First-principles data

crystal & space group & system & method & remark & result & experiment \\
\hline
Bi2SnMg & I-42d & - & DFT-r2SCAN & - & formation energy from the elements -0.06 eV/atom & - \\
Co$_4$Rh & I4/m & (001) in-plane biaxial strain of +2% & DFT-r2SCAN & - & a 5.822 Å; length of lattice vector c 3.476 Å; density ρ 9.545 g/cm3; average nearest-neighbour interatomic distance 2.510 Å; shortest bond length from Rh to its first coordination sphere 2.557 Å; maximum distance from Rh to its first-shell neighbors 2.588 Å & - \\
Ta$_3$Mo$_4$ & R$\bar{3}$m & - & EAM (force field) & - & C$_{44}$ 89.98 GPa; ν (Hill average) 0.318; longitudinal sound velocity v$_l$ (polycrystalline) 5.167 km/s; polycrystalline transverse sound velocity 2.671 km/s; Debye characteristic temperature from elastic data 349.3 K & - \\
HfPtS$_4$ & P$\bar{3}$m1 & - & DFT (LDA) & - & volume 19.1 Å^3/atom & - \\
Pb$_3$Zn$_2$Te$_5$ & R3m & - & r2SCAN+rVV10 & without LO-TO splitting & maximum zone-center phonon frequency (no LO-TO splitting) 193 1/cm & - \\
TiPd$_2$Sn & I4/mmm & - & HISS & - & computed energy gap 0.00 eV & - \\
β-trisilicon tetranitride & - & strained +3.38% in shear between [0001] and [11$\bar{2}$0] & GFN1-xTB (tight binding) & - & E(ε) − E(0) 2.889 meV/atom; shear stress 2.415 GPa & - \\
MgAu2Zn & P4/mmm & - & WC & doubtful: it includes the strain energy of another functional's geometry & formation energy from the elements -0.41 eV/atom & - \\
Cd$_2$Ge$_2$AsP$_3$ & C2 & uniaxial [100] strain of -2% & DFT-r2SCAN & - & volume 22.9 Å^3/atom & - \\
D019 Mn$_3$Ge & - & uniaxial [0001] strain of -2.25% & DFT-r2SCAN & without LO-TO splitting & maximum zone-center phonon frequency (no LO-TO splitting) 274 1/cm & - \\
K$_2$MgH$_3$F & Immm & P = 4.5 GPa & DFT-r2SCAN & - & lowest zone-centre optic mode frequency (negative when imaginary) 126.3 1/cm; average electronic part of the relative permittivity 2.689; static refractive index n(0) averaged over directions 1.640 & - \\
Au$_2$Al & C2/m & - & DFT-r2SCAN & - & density ρ 13.62 g/cm3; average nearest-neighbour interatomic distance 2.562 Å; a 10.12 Å; unit-cell parameter b 3.432 Å; length of lattice vector c 6.305 Å; conventional-cell β 110.4 degrees & - \\
ordered CdSe$_{0.2}$Te$_{0.8}$ & R3m & (0001) in-plane biaxial strain of -1% & DFT-HSE06 & - & computed minimum direct band gap 1.218 eV; E(ε) − E(0) 1.612 meV/atom; mean biaxial stress (tension positive) -0.765 GPa & unstrained CdSe0.2Te0.8 (alloy, F-43m): band gap = 1.43 eV (photoluminescence) \\
YAu2Si2 & I4/mmm & - & DFT (LDA) & - & average DOS within approximately ±0.2 eV of the Fermi level 0.240 states/eV per atom & - \\
KYIn$_2$Cl$_6$ & R3 & - & DFT-r2SCAN & doubtful: two programs disagree under PBEsol & CBM effective mass 0.99 m0 & - \\
BaTa2O6 & C2/m & - & PET-OMAD-S (machine-learned potential) & - & volume 15.6 Å^3/atom & - \\
TaNbSi$_2$C$_4$ & P3m1 & - & PBEsol+DMFT & - & max. long-lived d moment (PM state) 0.087 μ_B; maximum instantaneous local moment of a d shell 1.620 μ_B; m*/m$_{band}$ 1.034 & - \\
Y$_3$In$_3$ZrTe$_8$ & R$\bar{3}$m & - & DFT-PBEsol & - & bulk elastic modulus 28 GPa & - \\
ordered Mg$_{0.2}$Zn$_{0.8}$O & I$\bar{4}$ & - & HSE12s & - & computed energy gap 3.33 eV & Mg0.2Zn0.8O (wurtzite, P63mc): band gap = 3.58 eV (film, 300 K, UV-Vis transmittance and reflectance) \\
HfVSi & P4/nmm & - & PBEsol+DMFT & - & max. long-lived d moment (PM state) 0.138 μ_B; maximum instantaneous local moment of a d shell 1.837 μ_B & - \\
Hf$_3$Zn$_2$In & P4/mmm & - & LAK & - & computed energy gap 0.00 eV & - \\
Be2SnSiP4 & I-4 & - & PET-OMat-S (machine-learned potential) & - & formation energy from the elements -0.31 eV/atom & - \\
Bi$_4$S$_3$SeTe$_2$ & R3m & - & PET-MAD-S 1.6+D3(BJ) (machine-learned potential) & - & Voigt–Reuss–Hill shear modulus 19.39 GPa; polycrystalline Young's modulus (Hill) 49.18 GPa; C$_{11}$ 77.04 GPa; C$_{12}$ 23.92 GPa; C$_{13}$ 22.42 GPa; C$_{33}$ 41.25 GPa & - \\
MgRu$_2$Ge$_2$ & I4/mmm & - & HISS & without LO-TO splitting & maximum zone-center phonon frequency (no LO-TO splitting) 311 1/cm & - \\
Pt3CuAl2 & P3m1 & - & DFT-HSE06 & without LO-TO splitting & maximum zone-center phonon frequency (no LO-TO splitting) 399 1/cm & - \\
ScNbP2 & R-3m & - & TM & - & average DOS within approximately ±0.2 eV of the Fermi level 0.376 states/eV per atom; average Fermi velocity 4.870 10⁵ m/s & - \\
LuSc$_3$S$_4$F$_4$ & I4mm & - & DFT-PBEsol & - & volume 13.8 Å^3/atom & - \\
ZrPtSe2Te2 & P3m1 & +1.5% uniaxial strain along [11-20] & TASK & - & average DOS within approximately ±0.2 eV of the Fermi level 0.111 states/eV per atom & - \\
Mg4NiRh & Cmmm & -2% biaxial strain in the (010) plane & DFT-PBEsol & - & average DOS within approximately ±0.2 eV of the Fermi level 0.400 states/eV per atom & - \\
ErPt$_5$ & P6/mmm & - & PBEsol+SOC & - & magnetic moment per atom 0.40 Bohr magnetons per atom & - \\
Cs$_2$NaInBr$_3$Cl$_3$ & Fmm2 & - & DFT (LDA) & doubtful & harmonic mean of the directional hole effective masses 1.149 m0 & - \\
cubic rhenium(VI) oxide & Pm$\bar{3}$m & uniaxial [111] strain of +1% & DFT-PBEsol & - & volume 13.2 Å^3/atom & unstrained ReO3 (Pm-3m): volume = 13.02 Å³/atom (diffraction) \\